Calculated properties

With PBE, we obtain for the (11-20) ordered InP0.5Sb0.5 surface [R-3m] (4.0 Å film) (remark: doubtful) an electronic DOS in a window of about ±0.2 eV centered on the Fermi energy of 0.288 states/eV per atom.

Calculations on P substituting for N (site 2 of 2) in ScAl5N6 [C2/m] (1 in 18) with PBEsol yield a substitutional energy of 5.36 eV.

Calculations on the (100) surface of Sc4AlN5 [C2/m] (13.6 Å film) with LDA (remark: doubtful: it includes the strain energy of another functional's geometry) yield a γ_surf of 3.67 J/m^2.

With PBEsol, we obtain for the (11-20) surface of In2GaSb3 [P3m1] (4.5 Å film) an electron affinity (EA) of 3.82 eV.

Calculations on the (010) TiGeSi surface [C2/c] (8.3 Å film) with r2SCAN (remark: doubtful: it includes the strain energy of another functional's geometry) yield a γ_surf of 1.46 J/m^2.

With r2SCAN, we obtain for the (11-20) surface of B2NP [R3m] (13.0 Å film) an electron affinity (EA) of 4.59 eV.

With WC, we obtain for TiGe2O6 [C2] (remark: doubtful: it includes the strain energy of another functional's geometry) an alloy formation enthalpy from the P3121 parent compounds GeO2 and TiO2 of 0.427 meV/atom.

Calculations on the (010) TiNbO4 surface [Cmmm] (13.5 Å film) with PBE yield a workfunction of 4.33 eV.

With PET-OMat-S (machine-learned potential), we obtain for Ge substituting for Si in PtPdSi [F-43m] (1 in 8) a substitutional energy of 0.80 eV.

Calculations on the (100) ordered Ge0.5Si0.5O2 surface [P-421m] (4.3 Å film) with HSE06@PBE yield a computed smallest direct gap of 5.043 eV.

Calculations on a 2D form of 3R-molybdenum(IV) telluride (1 layer) with r2SCAN+rVV10 yield a cleavage energy of 0.35 J/m^2.

With RPBE+D3, we obtain for the (100) tellurium(VI) oxide surface [Pnma] (13.2 Å film) a computed smallest direct gap of 0.538 eV.

With PET-OMat-S (machine-learned potential), we obtain for Sc3In5BAl3N12 [P31m] a G_H of 60.84 GPa, a Young's modulus (Voigt–Reuss–Hill average) of 160.3 GPa, an elastic stiffness coefficient c11 of 245.9 GPa, an elastic stiffness coefficient c12 of 103.6 GPa, an elastic stiffness coefficient c13 of 94.52 GPa and an elastic stiffness coefficient c33 of 237.8 GPa.

With PBEsol, we obtain for the (010) Ba2LaSbO6 surface [C2/m] (9.1 Å film) an average nearest-neighbor distance of 2.157 Å, a slab thickness between the outermost nuclei of 8.486 Å and a minimum distance between any two atoms of 1.941 Å.

Calculations on BaSeS [Cc] with PBEsol+D3(BJ) (remark: doubtful: it includes the strain energy of another functional's geometry) yield a heat of formation of -1.47 eV per atom.

Calculations on ordered In0.75Ga0.25Sb [Pm] with BLYP yield a computed energy band gap of 0.00 eV.

Calculations on a neutral V vacancy (5-fold site) in HfTiV2O8 [Cm] (36-atom cell) with PBE yield a total spin moment m_s of the cell of 1 Bohr magnetons and a largest local magnetic moment (spin contribution) of 0.789 Bohr magnetons.

Calculations on the (110) cubic trisodium bismuthide surface (8.1 Å film) with PBEsol+D3(BJ) yield a workfunction of 3.55 eV.

With PBEsol, we obtain for neutral V(Al) (next to 1 As and 3 Sb) in ordered AlAs0.5Sb0.5 [R3m] (28-atom cell) a computed gap between the highest occupied and lowest unoccupied levels of 0.000 eV.

With PET-OMat-S (machine-learned potential), we obtain for neutral Te(Ge) in GeBiTe2 [R-3m] (28-atom cell, from the pure elements) a defect formation enthalpy ΔH_f of 0.45 eV.

With MACE-MPA-0 (machine-learned potential), we obtain for a 2D form of ordered FeSe0.25S0.75 (remark: doubtful: the cell and its end members may not have kept one structure) a ΔE_mix vs. isostructural 2D FeS and 2D FeSe of 4.514 meV/atom.

With r2SCAN+rVV10, we obtain for vacancy-ordered double perovskite cesium chlorostannate [Fm-3m] a computed widest band gap in the vicinity of the Fermi level of 3.064 eV and a computed gap between the highest occupied and lowest unoccupied levels of 3.064 eV. In experiments on it, the optical gap is 3.97 eV (cubic vacancy-ordered double perovskite, powder, UV-visible reflectance/absorption).

Calculations on the (001) KSbS2 surface [C2/c] (11.9 Å film) with HSE06@PBE yield a computed smallest direct gap of 2.166 eV. Measurements on bulk KSbS2 (C2/c) find a band gap of 1.67 eV (polycrystal, 300 K, database entry flagged as not calculated).

With PBEsol, we obtain for Ti(V) in VMoB4 [Pmmm] (1 in 4) a substitutional energy of -1.22 eV.